hexagonal LiIr2SnGe2 (lithium iridium tin germanide) [P6_3/mmc, hexagonal] was studied in PBEsol, where its B0 equals 156 GPa. Within r2SCAN+rVV10, RbPd2S3 [R-3m] is found to have a B0 of 36 GPa. beta-copper(I) aluminate was studied in r2SCAN, where its B0 equals 119 GPa. Experimentally, CuAlO2 (R-3m) has a bulk modulus of 200 GPa (high-pressure X-ray diffraction). monoclinic Li4VO4F [Cc, monoclinic] was studied in r2SCAN, where its B0 equals 65 GPa. SrAg2SiSe4 [I222] was studied in r2SCAN, where its B0 equals 42 GPa. cubic Co3RhSi8 (cobalt rhodium silicide) [Pm-3m, cubic] was studied in r2SCAN, where its B0 equals 196 GPa. Ba3Ta2Nb4Si4O26 [Cm] was studied in r2SCAN, where its B0 equals 97 GPa. monoclinic SrAg6Al4Ge2O12 [Cm, monoclinic] was studied in r2SCAN, where its B0 equals 134 GPa.